At the BEEF-vdW level, RbY2CsS4 [P-6m2] shows a bulk modulus of 41 GPa.

According to MS0, TiWSi [I4mm] has a volume of 15 Å³/atom.

According to PBEsol, PbGe5 [P3m1] has a theoretical band gap of 0.0 eV.

At the PBEsol level, NaAlS2 [C2] shows a static dielectric constant of 4.

According to PBEsol, Mn2CuSi [P4/mmm] has a bulk modulus of 186 GPa.

According to r2SCAN, InAlN2 [P3m1] (+1.6% uniaxial strain along [1-100]) has a volume of 13 Å³/atom.

According to HSE06, CsSnH [Ama2] has a theoretical band gap of 1.1 eV.

According to r2SCAN+D3(BJ), 3R-niobium diselenide [R3m] has a lattice constant a of 3.458 Å, a lattice constant c of 19.14 Å, a density of 6.302 g/cm³ and a mean distance to the nearest neighbour of 2.597 Å. Experiment gives it a = 3.459 Å (3R). Experiment gives NbSe2 (P63/mmc) a density of 6.3 g/cm³.

At the r2SCAN level, Ba6InGaO10 [I-42m] (under biaxial strain of +1.5% in the (001) plane) shows a lattice constant a of 7.352 Å, a lattice constant c of 12.02 Å, a density of 5.974 g/cm³, a mean distance to the nearest neighbour of 2.274 Å, a shortest distance from In to its first shell of neighbours of 2.029 Å and a longest distance from In to its first shell of neighbours of 2.029 Å.

At the PBEsol level, NaAlSiO4 [I-4] shows a shear modulus (Hill average) of 33.56 GPa, a Young's modulus (Hill average) of 84.19 GPa, an elastic constant C11 of 107.3 GPa, an elastic constant C12 of 21.56 GPa and an elastic constant C13 of 42.59 GPa. When NaAlSiO4 (nepheline, P63) is measured, the shear modulus is 28.2 GPa (natural mineral, Southeast Tuva) and the Young's modulus is 77.4 GPa (natural mineral, Vishnevya Mts).

According to PBEsol, Ba2CuO3 [Immm] (under biaxial strain of +0.75% in the (001) plane) (remark: without LO-TO splitting) has a highest zone-center phonon of 481 cm-1.

At the r2SCAN level, Ti3GaN [P4/mbm] shows a formation energy of -1.1 eV/atom.

According to LDA, ZrGa2 [P6/mmm] has a volume of 17 Å³/atom. Experiment gives ZrGa2 (Cmmm) a volume of 17.69 Å³/atom (diffraction).

According to WC, Ni5Ag3 [Cmmm] has a density of states within about 0.2 eV of the Fermi level of 1.338 states/eV per atom, a spin polarisation near the Fermi level of -68.43 % and a largest spin moment on one atom of 0.533 μB.

According to LDA, methane [C2/c] (at 8 gigapascals) has a theoretical band gap of 7.1 eV.

At the N12 level, Al4P2AsSb [Amm2] (remark: doubtful) shows a static dielectric constant of 11.

According to r2SCAN, Cu3Au-type Pt3Ni ([110], [001] shear strain component = +2.25%) has a density of states within about 0.2 eV of the Fermi level of 1.024 states/eV per atom, a mean Fermi velocity of 3.419 10⁵ m/s, a largest spin moment on one atom of 1.087 μB and a shear stress of 2.150 GPa.

At the PET-OMat-S (machine-learned potential) level, Hf4SnPbAs6 [I-42m] shows a formation energy of -0.5 eV/atom.

At the PBEsol level, BaTiIrIn [F-43m] (remark: doubtful: the cell is unstable against strain in DFT) shows an elastic constant C11 of 118.5 GPa, an elastic constant C12 of 86.02 GPa and an elastic constant C44 of -106.8 GPa.

According to r2SCAN+rVV10, PbCdTe2 [P3m1] has a theoretical smallest direct gap of 1.276 eV.

According to PBEsol, LaN2 [I4/mmm] has a resistivity times mean free path, ρλ (in the basal plane) of 11.28 10⁻¹⁶ Ω m² and a resistivity times mean free path, ρλ (along c) of 5.770 10⁻¹⁶ Ω m².

At the r2SCAN+D3(BJ) level, SiSe2F5 [C2/m] shows a lowest optical phonon at the zone centre (negative if imaginary) of 49.39 cm⁻¹.

According to MACE-MPA-0 (machine-learned potential), CsSrTlCl6 [P312] has a volume of 41 Å³/atom.

According to HSE06, KLaO2 [P6_3/mmc] (remark: doubtful) has a hole mass (harmonic mean over directions) of 1.764 m_e.

At the HSE12s level, Ti2Pt2GeSi [R3m] shows a theoretical band gap of 1.5 eV.

According to PBEsol, Li2SiS3 [Cc] has a volume of 19 Å³/atom.

According to r2SCAN+rVV10, Hf2VS3Se3 [P3m1] (constrained to the Hf2SnS3Se3 lattice) has a magnetic moment of 0.1 μB/atom.

According to PBEsol+DMFT, Sc2Ti4C3 [C2/m] has a theoretical band gap of 0.0 eV.

At the HSE06 level, Mg2Cd3S3Te2 [R3m] (+0.8% uniaxial strain along [11-20]) shows a volume of 28 Å³/atom.

At the vdW-DF level, Ir5Ni [P4/mmm] (under biaxial strain of -1% in the (110) plane) shows a density of states within about 0.2 eV of the Fermi level of 1.163 states/eV per atom, an energy relative to the unstrained cell of 4.381 meV/atom and a mean in-plane stress, positive in tension of -5.071 GPa.

According to r2SCAN, zincblende cadmium sulphide [F-43m] (uniaxially strained by -0.75% along [111]) has a volume of 25 Å³/atom. In experiments on unstrained CdS (F-43m), the volume is 24.81 Å³/atom (diffraction).

According to PET-OMat-S (machine-learned potential), V2Co [I4/mcm] has a formation energy of -0.1 eV/atom.